Fe2VS4 (Fdd2) | r2SCAN+rVV10 | net moment: 0.0 μB/atom
CsIO4 (I41/a) | G₀W₀@r2SCAN | calculated excess of the least direct gap over the band gap by G0W0, before the exciton: 0.02 eV
WNiP (Pnma) | r²SCAN | net moment: 0.0 μB/atom
Rb7Pd6PtF21 (R-3) | r²SCAN | net moment: 0.0 μB/atom
La2GdAu3In3 (Amm2) | r²SCAN | largest atomic moment: 7.13 μB | magnetisation: 0.00 T | size of the spin polarisation at Fermi level: 0.0 % | lead of parallel spins over the best other order: -5 meV per magnetic atom
PbThF6 (P-6m2) | HSE06 | calculated least direct gap: 5.81 eV
SrZr(BO3)2 (R-3) | PBE | volume: 13 Å³/atom
NaLi5(CO3)3 (C2) | HSE06 | net moment: 0.0 μB/atom
MnCo (Pm-3m), transition: Curie | PBE linear response | Curie-Weiss temperature by linear response: 693 K | magnon bandwidth by linear response: 529 meV
AlVO4 (P6422) | PBE | calculated least direct gap: 3.37 eV
chalcopyrite AgInS2 (I-42d) | DD-RSH-CAM with spin-orbit coupling | calculated excess of the least direct gap over the band gap by DD-RSH-CAM: 0.00 eV
Li4RuO4 (C2/m) | r²SCAN | net moment: 0.0 μB/atom
Ca2H(BH4)3 (P1) | r²SCAN | density: 1.07 g/cm³ | energy above competing phases: 31 meV/atom | cohesive energy: 3.35 eV/atom
LiCaN (Pnma) | r2SCANh | energy of formation: -0.8 eV/atom; vs experiment: formation enthalpy -217 kJ/mol (powder, high-temperature oxide melt drop solution calorimetry)
SnB4O7 (Pmn21) | r²SCAN | energy of formation: -2.4 eV/atom
Rb4CrSe3 (Cc) | r²SCAN | net moment: 0.0 μB/atom
CaBi2F8 (I4/mmm) | r²SCAN | volume: 16 Å³/atom
Ho2SeS2 (C2) | r²SCAN | energy of formation: -2.3 eV/atom
ThCI (C2/m) | r2SCAN+rVV10 | density: 7.72 g/cm³ | energy above competing phases: -103 meV/atom | cohesive energy: 6.23 eV/atom | states at Fermi level: 0.27 per eV per atom
Np2Mo3Si4 (P21/c) | r²SCAN | largest atomic moment: 3.39 μB | magnetisation: 0.52 T | size of the spin polarisation at Fermi level: 5 %
V(BF4)F (I-4) | r2SCAN+U | largest atomic moment: 2.23 μB | magnetisation: 0.00 T | lead of parallel spins over the best other order: -19 meV per magnetic atom
FeVO4 (Pnc2) | r²SCAN | density: 4.76 g/cm³ | cohesive energy: 5.58 eV/atom; vs experiment: FeVO4 (P-1): density 3650 kg/m³, or 3.65 g/cm³
SrCaF4 (R-3m), gap: HSE06, wavelength: 589, thickness: 500 | r2SCAN with independent particles and HSE06's gap, where absorption reaches 1 per μm (remark: by direct transitions alone, 0.21 eV above the indirect gap) | photon energy at which absorption reaches 1 per μm: 9.23 eV
CsNaNiP2 (Cmcm) | r²SCAN | net moment: 0.0 μB/atom